Calculated properties

* In$_{2}$Mg$_{3}$ (R-3m): PET-OMAD-S (machine-learned potential) (remark: without LO-TO splitting) highest optical phonon frequency at Γ 217 1/cm
* Cr (Im-3m): LAK V/N 11.7 Å³/atom; vs experiment: volume 11.99 Å³/atom (diffraction)